With PBEsol, we obtain for monoclinic Mo3Al3SiGe2 [#5] a formation energy of -0.4 eV/atom. Calculations on monoclinic Sc2AlN3 [#12] with PBE (remark: doubtful: it includes the strain energy of another functional's geometry) yield a formation energy of -1.6 eV/atom. Experiment gives ZnS (F-43m) a formation enthalpy of -202.9 kJ/mol (sphalerite, 298 K). With revPBE+D3, we obtain for cubic zinc sulphide (remark: doubtful: it includes the strain energy of another functional's geometry) a formation energy of -0.9 eV/atom. Calculations on a sheet of ZrSn2PtSe8 [P2/m] (1 layer) with PBE+D3(BJ) yield a formation energy of -0.5 eV/atom. With PBEsol+D3(BJ), we obtain for trigonal InGaSeTe [#156] (remark: doubtful: it includes the strain energy of another functional's geometry) a formation energy of -0.3 eV/atom. Experimentally, AlAs (F-43m) has a formation enthalpy of -116.3 kJ/mol (298.15 K). With PW91, we obtain for zinc blende aluminum arsenide [#216] (remark: doubtful: it includes the strain energy of another functional's geometry) a formation energy of -0.5 eV/atom. Calculations on monoclinic Ta5NbAs2P4 [#8] with WC (remark: doubtful: it includes the strain energy of another functional's geometry) yield a formation energy of -0.9 eV/atom. With PBE, we obtain for monoclinic Al5Ga3PAs7 [#8] a formation energy of -0.4 eV/atom. As measured, MoS2 (molybdenite, P63/mmc) has a formation enthalpy of -271.8 kJ/mol (298.15 K). Calculations on 3R-molybdenum disulphide with MACE-MPA-0+D3(BJ) (machine-learned potential) yield a formation energy of -1.0 eV/atom. Calculations on tetragonal HfZrGe2O8 [#82] with r²SCAN (remark: doubtful: it includes the strain energy of another functional's geometry) yield a formation energy of -2.9 eV/atom. With PET-OMAD-S (machine-learned potential), we obtain for monoclinic Ti2S3Se [#8] (remark: doubtful: it includes the strain energy of another functional's geometry) a formation energy of -1.2 eV/atom. In the lab, MnBi (P63/mmc) shows a formation enthalpy of -19.7 kJ/mol. Calculations on hexagonal manganese bismuth [#194] with SevenNet-0 (machine-learned potential) yield a formation energy of 0.2 eV/atom. With r²SCAN, we obtain for monoclinic Pt2CoNiGa3Al3 [#6] (remark: doubtful: it includes the strain energy of another functional's geometry) a formation energy of -0.6 eV/atom. Calculations on tetragonal HfZr2TaO8 [#121] with PBE (remark: doubtful: it includes the strain energy of another functional's geometry) yield a formation energy of -3.2 eV/atom. Calculations on K2TaNbO6 [Fm-3m] with MS2 (remark: doubtful: it includes the strain energy of another functional's geometry) yield a formation energy of -2.6 eV/atom. With MACE-MPA-0 (machine-learned potential), we obtain for tetragonal Ba2CaPbO [#123] a formation energy of -1.4 eV/atom.